Computed values

## dimolybdenum nitride (Mo<sub>2</sub>N) [I4<sub>1</sub>/amd, No. 141], +0.8% uniaxial strain along [110]
PBEsol+DMFT results
largest local d moment surviving at long times in the paramagnet: 0.118 μ_B
maximum instantaneous local moment of a d shell: 1.735 μ_B
ratio of the quasiparticle effective mass to the band mass: 1.147

## SrCu<sub>2</sub>SiS<sub>4</sub> [P-42c, No. 112], at 4.5 GPa
HSE06 results
calculated direct gap E<sub>g</sub>,dir: 2.105 eV
observed: SrCu2SiS4 (P31) at ambient pressure: smallest direct gap = 3.4 eV (powder, diffuse reflectance)

## CsRbO2 [C2/c], on the lattice of CsKO2
HSE06 results
calculated direct gap E<sub>g</sub>,dir: 3.554 eV
harmonic mean of the directional hole effective masses: 3.562 mₑ

## YCoF<sub>6</sub> [R-3, No. 148]
PET-OMat-S (machine-learned potential) results
c<sub>44</sub>: 25.06 GPa
isotropic Poisson ratio (VRH): 0.103
longitudinal wave speed c<sub>L</sub> in a polycrystal: 3.540 km/s
S-wave velocity of the polycrystalline material: 2.355 km/s
Debye temperature from elastic constants: 311.0 K

## thionyl dichloride (SOCl<sub>2</sub>) [P2<sub>1</sub>/c, No. 14], at 1 GPa
rev-vdW-DF2 results
remark: doubtful
m<sub>e</sub>*: 2.21 mₑ

## Ru<sub>2</sub>CoNiSi<sub>4</sub> [Cmmm, No. 65], +0.5% biaxial strain in the (010) plane
LDA results
remark: doubtful: the average over energy may be far from the value at the Fermi level itself, and can even change the other way
average DOS within approximately ±0.2 eV of the Fermi level: 0.636 states/eV per atom

## Bi<sub>3</sub>SbO<sub>2</sub>S<sub>4</sub> [Cm, No. 8], at 6 GPa
r²SCAN results
remark: doubtful
harmonic mean of the directional hole effective masses: 0.927 mₑ

## TiVMo<sub>2</sub>N<sub>4</sub> [P3m1, No. 156]
PET-MAD-S 1.6 (machine-learned potential) results
ΔH<sub>f</sub>: -1.01 eV atom⁻¹

## Nb<sub>5</sub>MnAu<sub>4</sub> [P4/mmm, No. 123]
HISS results
average DOS within approximately ±0.2 eV of the Fermi level: 0.506 states/eV per atom

## KAgHgS<sub>2</sub> [P1, No. 1]
HSE03 results
remark: doubtful: it includes the strain energy of another functional's geometry
energy difference ΔE with respect to the C2/m ordered configuration: 5.324 meV atom⁻¹

## VTe2 [P63mc], +1.5% biaxial strain in the (0001) plane
PBEsol+DMFT results
largest local d moment surviving at long times in the paramagnet: 0.999 μ_B
maximum instantaneous local moment of a d shell: 2.134 μ_B
ratio of the quasiparticle effective mass to the band mass: 1.983

## rock-salt PbSe [Fm-3m], at 2 GPa
HSE06 results
calculated direct gap E<sub>g</sub>,dir: 0.671 eV
observed: PbSe (rocksalt, Fm-3m) at ambient pressure: smallest direct gap = 0.29 eV (300 K)

## IrRu<sub>4</sub>Ni<sub>3</sub> [P2/m, No. 10]
HSE06 results
average DOS within approximately ±0.2 eV of the Fermi level: 0.811 states/eV per atom
Voigt–Reuss–Hill shear modulus: 162.4 GPa
aggregate Young's modulus Y (VRH): 413.2 GPa
isotropic Poisson ratio (VRH): 0.272
longitudinal wave speed c<sub>L</sub> in a polycrystal: 6.354 km/s
S-wave velocity of the polycrystalline material: 3.554 km/s

## Sc<sub>2</sub>Ti<sub>2</sub>O<sub>7</sub> [Fd-3m, No. 227], at 16 GPa
GGA-PBEsol results
V/N: 9.9 A^3/atom

## TaMnCo<sub>2</sub> [P4/mmm, No. 123], spins parallel
GGA-PBEsol results
V/N: 12.0 A^3/atom

## ZrSnPtS<sub>6</sub> [P-31c, No. 163]
GLLB-SC results
harmonic mean of the directional hole effective masses: 1.481 mₑ

## HfNb<sub>4</sub>Se<sub>7</sub>Te<sub>3</sub> [P3m1, No. 156]
OFR2 results
remark: doubtful: it includes the strain energy of another functional's geometry
ΔH<sub>f</sub>: -0.87 eV atom⁻¹

## ordered SnSe<sub>0.5</sub>Te<sub>0.5</sub> [P4/mmm, No. 123], on the lattice of Ge2SeTe
r²SCAN results
lowest ω<sub>opt</sub>(Γ) (< 0 if imaginary): 33.94 cm-1

## methylammonium hexafluorosilicate (C<sub>2</sub>H<sub>12</sub>F<sub>6</sub>N<sub>2</sub>Si) [C2/c, No. 15], at 3 GPa
r2SCAN+D3(BJ) results
m<sub>e</sub>*: 0.97 mₑ

## W2ReTe4Se2 [P3m1]
r2SCAN+rVV10 results
average DOS within approximately ±0.2 eV of the Fermi level: 0.198 states/eV per atom

## PtCu<sub>6</sub> [R-3, No. 148]
WC results
calculated energy gap: 0.00 eV

## barium carbide (BaC<sub>2</sub>) [C2/c, No. 15]
GGA-PBEsol results
calculated energy gap: 2.03 eV

## WAs [Pnma, No. 62], +2% biaxial strain in the (001) plane
r²SCAN results
average DOS within approximately ±0.2 eV of the Fermi level: 0.419 states/eV per atom
strain energy: 9.184 meV atom⁻¹
average in-plane stress (σ<sub>xx</sub> + σ<sub>yy</sub>)/2 (tensile > 0): 4.226 GPa

## Pb<sub>5</sub>Sn<sub>2</sub>Se<sub>2</sub>Te<sub>5</sub> [R3m, No. 160], at 3 GPa
SevenNet-l3i5 (machine-learned potential) results
V/N: 31.0 A^3/atom